Computed values

Pb₆SSe₅ (space group #12), under an applied pressure of 4 GPa by DFT-PBEsol (remark: doubtful: the gap is so narrow that the bands may be crossed or inverted) → calculated direct band gap 0.118 eV
Hf₂ZrS₄Se₂, 2D form, uniaxial strain of +3.2% parallel to the shortest primitive vector by DFT-r2SCAN → strain energy 9.327 meV per atom, σ_2D (uniaxial, tensile positive) 2.351 N/m
GaAl₂As₂P (space group #156) by DFT (LDA) → B_0 79 GPa
MgZnPF (space group #187) by PBE+D3 (remark: without LO-TO splitting) → highest-frequency Γ mode without LO–TO splitting 387 1/cm
C54 NbSi₂ (space group #70) by AM05 (remark: doubtful: it includes the strain energy of another functional's geometry) → enthalpy of formation -0.67 eV/atom [observed: NbSi2 (P6222): formation enthalpy = -32.1 kcal/mol (298 K)]
Al₄SeS₃ (space group #6) by DFT-PBEsol → electron effective mass m* 0.96 m0
CaHCl (space group P4/nmm), on the lattice of SrHCl by DFT-PBE → static dielectric constant 38.6
CuAl₄ (space group #68), fixed PtAl₄ cell by DFT-PBEsol → mean NN distance 2.505 Å, ⟨d_NN⟩ (Cu site, 8-fold coordination) 2.519 Å
SrSnO₂S (space group #123), under an applied pressure of 3 GPa by PET-OMat-S (machine-learned potential) → atomic volume 17.1 Å³/atom
Ta₅Ge₃ (space group #193) by DFT-PBE (remark: doubtful) → near-Fermi-level density of states (DOS, window half-width ≈ 0.4 eV) 0.634 states/eV per atom
MgZn₃S₄ (space group #156), +0.75% equibiaxial strain in (0001) by r²SCAN+D3(BJ) → calculated direct band gap 2.902 eV [observed: Zn0.75Mg0.25S (alloy, P63mc): band gap = 3.95 eV (film, 300 K, optical transmission)]
A-type Nd₂O₃, +1.5% biaxial strain parallel to (0001), zero out-of-plane strain by rigid-ion Morse (force field) → strain energy 5.631 meV per atom, average in-plane stress (tensile positive) 3.681 GPa
Ba₂ZrSnO₆ (space group #123) by DFT-PBEsol → D_calc 6.682 g/cm³, mean NN distance 2.243 Å, lattice parameter along the a axis 4.175 Å, lattice parameter c 8.279 Å, ⟨d_NN⟩ (Sn site, 6-fold coordination) 2.075 Å
Pb2ZrTiO6 (space group Pmm2), +0.8% biaxial strain in the (001) plane by WC → calculated band gap E_g 2.27 eV
KInF₄ (space group #119) by PET-MAD-S 1.6+D3(BJ) (machine-learned potential) → enthalpy of formation -2.80 eV/atom
Rb₂PbO₃ (space group #36) by PET-MAD-S 1.6 (machine-learned potential) → atomic volume 20.5 Å³/atom [observed: volume = 20.34 Å³/atom (diffraction)]
W₂S₃Se, 2D form by HSEsol → calculated band gap E_g 2.37 eV
In2GaAs3 (space group Imm2), +2% biaxial strain in the (001) plane by SevenNet-l3i5 (machine-learned potential) → atomic volume 28.2 Å³/atom
Pd3Cu3Al2 (space group R-3m), at 4 GPa by DFT-PBEsol → near-Fermi-level density of states (DOS, window half-width ≈ 0.2 eV) 0.348 states/eV per atom
Cr₃Rh₂Sn₂ (space group #194) by DFT-PBE → total magnetic moment per atom 0.02 μ_B/atom
InAlS3 (space group R32) by SevenNet-l3i5 (machine-learned potential) → atomic volume 20.2 Å³/atom
NbW₂MoSe₈ (space group #25) by r²SCAN+D3(BJ) → maximum distance from W to its first-shell neighbors 2.544 Å
WSSe (space group #164) by DFT (LDA) (remark: doubtful: it includes the strain energy of another functional's geometry) → energy relative to the P-6m2 ordering -2.248 meV per atom
MoO2 (space group P42/mnm), on the lattice of HfO2 by DFT (LDA) → near-Fermi-level density of states (DOS, window half-width ≈ 0.2 eV) 0.940 states/eV per atom
KCu₃O₂ (space group #166) by PBE+D3(BJ) → calculated band gap E_g 1.32 eV
MnI₂, 2D form, fixed MgI₂ cell by WC → highest spin magnetic moment among all atomic sites 4.461 Bohr magnetons
Hf₃C₂N (space group #12), +2.25% biaxial strain parallel to (010), zero out-of-plane strain by DFT-PBE → near-Fermi-level density of states (DOS, window half-width ≈ 0.4 eV) 0.201 states/eV per atom
BaCaZrTiO₆ (space group #216) by DFT-r2SCAN → calculated direct band gap 2.910 eV
Ge₃Hf₃N₈ (space group #174), +1% equibiaxial strain in (0001) by DFT-PBEsol → lattice parameter along the a axis 8.600 Å, lattice parameter c 3.233 Å, D_calc 6.939 g/cm³, mean NN distance 1.912 Å, shortest bond length from Hf to its first coordination sphere 2.010 Å, maximum distance from Hf to its first-shell neighbors 2.085 Å
BC₂N (space group #17), -2.4% equibiaxial strain in (010) by DFT-r2SCAN → calculated direct band gap 2.505 eV
Mn₃Cu₃Sn₂ (space group #99) by DFT-PBEsol → near-Fermi-level density of states (DOS, window half-width ≈ 0.2 eV) 0.668 states/eV per atom, DOS spin polarization near E_F -18.20 %, highest spin magnetic moment among all atomic sites 2.823 Bohr magnetons
Ga₂AlP₃ (space group #156), +2% biaxial strain parallel to (0001), zero out-of-plane strain by HSE06@PBE → calculated band gap E_g 2.21 eV